Simulation summary

Within DFT-r2SCAN, Mn4GeSi3 in Pm is found to have a maximum magnetic moment on an individual atom of 2.93 μ_B, a magnetic polarization J of 0.00 T, an abs((N_↑ − N_↓)/(N_↑ + N_↓)) at EF of 0.00 % and a ferromagnetic stabilization energy relative to the lowest competing magnetic order of -43 meV per magnetic atom.
Fe2TiO5 in P-1 was studied in r2SCAN+U, where its maximum magnetic moment on an individual atom equals 3.86 μ_B, its magnetic polarization J equals 0.00 T and its ferromagnetic stabilization energy relative to the lowest competing magnetic order equals -164 meV per magnetic atom.
Within r2SCAN+U, the zinc iron fluoride Zn₂FeF₆ in #12 is found to have a maximum magnetic moment on an individual atom of 3.46 μ_B, a magnetic polarization J of 0.00 T and a ferromagnetic stabilization energy relative to the lowest competing magnetic order of -1 meV per magnetic atom.
Within r2SCAN+rVV10, the yttrium nitride Y₃N₂ in #166 (remark: the magnetic order is undecided) is found to have a maximum magnetic moment on an individual atom of 0.10 μ_B, a magnetic polarization J of 0.02 T, an abs((N_↑ − N_↓)/(N_↑ + N_↓)) at EF of 8 % and a ferromagnetic stabilization energy relative to the lowest competing magnetic order of 2 meV per magnetic atom.
Within r2SCAN+U, the sodium molybdenum oxide NaMo₂O₄ in #2 is found to have a maximum magnetic moment on an individual atom of 1.76 μ_B, a magnetic polarization J of 0.00 T and a ferromagnetic stabilization energy relative to the lowest competing magnetic order of -48 meV per magnetic atom.
Within DFT-r2SCAN, Y4ZrRuRhN in I4mm (remark: the magnetic order is undecided) is found to have a maximum magnetic moment on an individual atom of 0.34 μ_B, a magnetic polarization J of 0.00 T, an abs((N_↑ − N_↓)/(N_↑ + N_↓)) at EF of 0.00 % and a ferromagnetic stabilization energy relative to the lowest competing magnetic order of -1 meV per magnetic atom.
the rhenium cobalt oxide Re₃CoO in #164 was studied in DFT-r2SCAN, where its maximum magnetic moment on an individual atom equals 1.71 μ_B, its magnetic polarization J equals 0.00 T, its abs((N_↑ − N_↓)/(N_↑ + N_↓)) at EF equals 0.00 % and its ferromagnetic stabilization energy relative to the lowest competing magnetic order equals -21 meV per magnetic atom.
cubic CsFeO₂ was studied in r2SCAN+U, where its maximum magnetic moment on an individual atom equals 3.64 μ_B, its magnetic polarization J equals 0.00 T and its ferromagnetic stabilization energy relative to the lowest competing magnetic order equals -399 meV per magnetic atom. When CsFeO2 (Pbca) is measured, the ordered moment is 3.9 μB (for Fe, neutron powder diffraction).
the iron aluminum fluoride FeAlF₅ in #63 was studied in r2SCAN+U, where its maximum magnetic moment on an individual atom equals 3.42 μ_B, its magnetic polarization J equals 0.00 T and its ferromagnetic stabilization energy relative to the lowest competing magnetic order equals -1 meV per magnetic atom.
the calcium titanium oxide CaTi₄O₈ in #2 was studied in r2SCAN+U, where its maximum magnetic moment on an individual atom equals 0.65 μ_B, its magnetic polarization J equals 0.00 T and its ferromagnetic stabilization energy relative to the lowest competing magnetic order equals -3 meV per magnetic atom.
the barium tin tantalum oxide Ba₂SnTaO₆ in #225 was studied in DFT-r2SCAN, where its maximum magnetic moment on an individual atom equals 0.13 μ_B, its magnetic polarization J equals 0.00 T and its ferromagnetic stabilization energy relative to the lowest competing magnetic order equals -13 meV per magnetic atom.
the magnesium vanadium oxide Mg₂VO₃ in #164 was studied in r2SCAN+U, where its maximum magnetic moment on an individual atom equals 2.18 μ_B, its magnetic polarization J equals 0.00 T and its ferromagnetic stabilization energy relative to the lowest competing magnetic order equals -272 meV per magnetic atom.
Within DFT-r2SCAN, the barium titanium tantalum oxide Ba₄TiTa₃O₁₂ in #123 is found to have a maximum magnetic moment on an individual atom of 0.39 μ_B, a magnetic polarization J of 0.03 T and an abs((N_↑ − N_↓)/(N_↑ + N_↓)) at EF of 18 %.
the rubidium cobalt manganese oxide RbCoMnO₄ in #11 was studied in r2SCAN+U, where its maximum magnetic moment on an individual atom equals 2.67 μ_B, its magnetic polarization J equals 0.00 T and its ferromagnetic stabilization energy relative to the lowest competing magnetic order equals -2 meV per magnetic atom.
BaMgMn2O6 in P-31m was studied in DFT-r2SCAN (remark: the magnetic order is undecided), where its maximum magnetic moment on an individual atom equals 2.55 μ_B, its magnetic polarization J equals 0.52 T and its ferromagnetic stabilization energy relative to the lowest competing magnetic order equals 0.0 meV per magnetic atom.
the iron titanium tungsten oxide Fe₅Ti₂WO₁₂ in #1 was studied in r2SCAN+U, where its maximum magnetic moment on an individual atom equals 3.85 μ_B, its magnetic polarization J equals 0.00 T and its ferromagnetic stabilization energy relative to the lowest competing magnetic order equals -51 meV per magnetic atom.